Simulation summary

Formula & Symmetry & Case & Functional & Result & experiment \\
\hline
orthorhombic AsCoO$_{4}$ & Cmcm, #63 & - & r2SCAN+U & density 4.78 g/cm³; energy above competing phases 46 meV/atom & - \\
(S4)(PF6)2 & C2/m & compare: mixture & DFT (LDA) & volume in LDA 13.94 Å³ per atom; formation energy in LDA -2.185 eV per atom & - \\
Rb2CaVF6 & Fm-3m & - & PET-OMat, Reuss's bound at 300 K (on a structure that the potential relaxed and DFT didn't) & Reuss bulk modulus at 300 K by a learned potential 51 GPa & - \\
tetragonal La$_{4}$O$_{10}$Sc$_{3}$ & I4/mmm, #139 & - & DFT-PBE & energy of formation -3.3 eV per atom & - \\
MnCN2 & R-3m & - & DFT (r2SCAN) & density 3.46 g/cm³; cohesive energy 5.41 eV/atom & - \\
monoclinic F$_{8}$GeSc$_{2}$ & Cc, #9 & - & r2SCAN+rVV10 & volume 16 Å³ per atom & - \\
trigonal CaCu$_{3}$S$_{4}$ & P-3m1, #164 & - & DFT (r2SCAN) & energy of formation -0.7 eV per atom & - \\
L10 PdZn & P4/mmm, #123 & - & DFT (r2SCAN) & volume 14 Å³ per atom & volume 14.06 Å³/atom (diffraction) \\
thortveitite-type indium disilicate & - & - & DFT (r2SCAN) & volume 12 Å³ per atom & volume 11.89 Å³/atom (300 K, diffraction) \\
3C-BaO$_{3}$Os & - & - & DFT (r2SCAN) & net moment 0.0 μB per atom & - \\
(H3O)UO2(PO4) & P21 & - & r2SCAN+rVV10 & density 4.19 g/cm³; energy above competing phases -22 meV/atom; cohesive energy 5.24 eV/atom & - \\
cubic F$_{6}$Kr$_{2}$PTl & Fm-3m, #225 & - & DFT (r2SCAN) & net moment 0.0 μB per atom & - \\